With DFT (PBEsol), we obtain for the (100) surface of PtNi2Cu5 (I4/mmm) (9.0 Å film) (remark: doubtful) a near-Fermi-level density of states (DOS, window half-width ≈ 0.2 eV) of 1.105 states/eV per atom.

Calculations on a neutral O vacancy in a sheet of ZrP2O6F2 (33-atom cell) with HISS (remark: doubtful) yield an electron affinity (EA) of 3.08 eV.

Calculations on the (010) surface of HfTiV2O8 (Cmmm) (9.9 Å film) with DFT (PBEsol) yield a near-Fermi-level density of states (DOS, window half-width ≈ 0.2 eV) of 0.361 states/eV per atom, an electron spin polarization in an energy window around EF of 99.94 % and a largest single-site spin moment (m_max) of 1.128 μ_B.

Calculations on a potassium substitutional on cesium in Cs₂CuAuBr₆ (I4/mmm, #139) (site fraction 1/8) with HISS yield a calculated widest DOS gap near the Fermi level EF of 2.238 eV and a calculated energy gap between occupied and unoccupied states of 1.938 eV.

With HISS, we obtain for the (110) facet of Fe₄IrAl₅ (P4/mmm, #123) (4.1 Å thick layer) (remark: doubtful) a work function Φ of 4.56 eV.

Calculations on the (112̄0) facet of CoNi (P6̄m2, #187) (6.1 Å thick layer) with DFT (PBEsol) yield an average nearest-neighbor distance of 2.367 Å, a distance between the top and bottom atomic planes of the slab of 4.742 Å and a shortest interatomic contact of 2.340 Å.

Calculations on the (001) surface of CoCu2Al8 (C2/m) (9.9 Å film) with HSE06 hybrid DFT yield a work function Φ of 3.98 eV.

Calculations on the (100) facet of Lu₂Cu₂In (P4/mbm, #127) (10.9 Å thick layer) with WC (remark: doubtful: it includes the strain energy of another functional's geometry) yield a surface energy per unit area of 1.51 J/m2.

Calculations on a neutral scandium self-interstitial in AcScTeO₆ (P312, #149) (27-atom supercell) with DD-RSH-CAM (remark: doubtful) yield a calculated widest DOS gap near the Fermi level EF of 2.690 eV.

With r2SCAN meta-GGA, we obtain for a two-dimensional crystal of CrPS₃Te (C2/m, #12) (layer number N = 1) an electron band mass of 0.41 m_0.

Calculations on the (010) facet of ZrCoSi (Pnma, #62) (5.7 Å thick layer) with DFT (PBEsol) yield a work function Φ of 4.26 eV.

With Stillinger-Weber (force field), we obtain for Zn₄SSe₂Te (R3m, #160) a compression modulus of 88 GPa.

Calculations on the (101̄0) facet of Pd₂Ga₂Al (P3̄m1, #164) (11.0 Å thick layer) with optPBE-vdW yield a near-Fermi-level density of states (DOS, window half-width ≈ 0.2 eV) of 0.394 states/eV per atom.

With r2SCAN+D3(BJ), we obtain for W₂Mo₃S₆Se₄ (Cm, #8) a calculated widest DOS gap near the Fermi level EF of 1.044 eV and a calculated energy gap between occupied and unoccupied states of 1.044 eV.

With r2SCAN meta-GGA, we obtain for an oxygen substitutional on nitrogen (site 5 of 5) in Ga₇AlN₅P₃ (P3m1, #156) (site fraction 1/15) a near-Fermi-level density of states (DOS, window half-width ≈ 0.4 eV) of 0.059 states/eV per atom.

With HSE06 hybrid DFT, we obtain for the (010) facet of Hf₂ZrCN₂ (Immm, #71) (11.4 Å thick layer) a calculated band gap of 0.00 eV.

Calculations on an indium substitutional on aluminum in Ga₂AlN₂As (Imm2, #44) (site fraction 1/5) with mBEEF (remark: doubtful: it includes the strain energy of another functional's geometry) yield a substitutional energy of 1.90 eV.

With r2SCAN meta-GGA, we obtain for Sr₃Au₂Pb₄ (C2/m, #12) a transverse wave speed cT in a polycrystalline solid of 1.453 km/s and a Debye temperature from elastic wave velocities of 154.5 K.

Calculations on a ruthenium substitutional on lithium in α-Li₂O (site fraction 1/32) with HSE06 hybrid DFT yield a calculated widest DOS gap near the Fermi level EF of 2.993 eV, a calculated energy gap between occupied and unoccupied states of 2.993 eV and a net spin magnetic moment per cell of 3 μ_B. In the lab, undoped Li2O (Fm-3m) shows a band gap of 8.0 eV.

Calculations on an indium substitutional on tin (site 1 of 2) in ordered Sn₀.₇₅Si₀.₂₅O₂ (Immm, #71) (site fraction 1/9) with HSE06 hybrid DFT yield a calculated widest DOS gap near the Fermi level EF of 3.229 eV and a calculated energy gap between occupied and unoccupied states of 0.000 eV.

Calculations on the (010) facet of Ca₃Al₂Si₂ (Immm, #71) (11.1 Å thick layer) with optPBE-vdW yield a near-Fermi-level density of states (DOS, window half-width ≈ 0.2 eV) of 0.426 states/eV per atom.

Calculations on a neutral S-on-Mo antisite (next to 2 S and 4 Se) in WMo3S3Se5 (Cm) (24-atom cell, from the pure elements) with rVV10 yield a formation energy of 4.87 eV.

With PET-OMAD-S (machine-learned potential), we obtain for a neutral Ti vacancy in NbTi2C3 (P-3m1) (24-atom cell, from the pure elements) a formation energy of 8.06 eV.

With r2SCAN meta-GGA, we obtain for Ir substituting for Ru (8-fold site) in Y3NbRu4 (P4/mmm) (1 in 16) a near-Fermi-level density of states (DOS, window half-width ≈ 0.4 eV) of 0.445 states/eV per atom.

With DFT (PBEsol), we obtain for Ta₈Ga₂AlGeC₄ (Imm2, #44) an average volume per atom of 14.0 Å³/atom.

Calculations on a neutral platinum vacancy defect in CaPt₄P₂ (P4₂/mnm, #136) (28-atom cell, chemical potentials of the pure elements) with r2SCAN meta-GGA yield a formation energy of 0.47 eV.

With r2SCAN meta-GGA, we obtain for Ti₂AlN MAX phase a near-Fermi-level density of states (DOS, window half-width ≈ 0.4 eV) of 0.424 states/eV per atom.

Calculations on zinc-blende MgSe (F4̄3m, #216) with DFT (PBEsol) yield a G_Hill of 15.04 GPa, a Hill Young's modulus EH of 40.86 GPa, an elastic constant C11 of 59.10 GPa, an elastic constant C12 of 42.54 GPa, an elastic constant C44 of 22.42 GPa and a VRH Poisson's ratio of 0.358.

With r2SCAN meta-GGA, we obtain for Ca₄Ir₂Rh₂AlGa (C2, #5) a ρ_calc of 6.910 g/cm^3, an average nearest-neighbor distance of 2.696 Å, an a-axis lattice constant of 9.804 Å, a b-axis length of 5.725 Å, a lattice parameter c of 7.934 Å and a lattice angle β of the conventional cell of 113.9 degrees.

Calculations on the (110) facet of Zr₂O (Pnnm, #58) (11.4 Å thick layer) with DFT-LDA yield a near-Fermi-level density of states (DOS, window half-width ≈ 0.2 eV) of 0.762 states/eV per atom.

With r2SCAN meta-GGA, we obtain for a neutral lutetium-on-silver antisite in LuAg₄ (C2/m, #12) (30-atom supercell) a near-Fermi-level density of states (DOS, window half-width ≈ 0.4 eV) of 0.307 states/eV per atom.

Calculations on a neutral tellurium vacancy defect (next to 3 Hf) in a sheet of Hf₂TiTe₆ (27-atom supercell) with HSE06 hybrid DFT yield a work function Φ of 4.55 eV.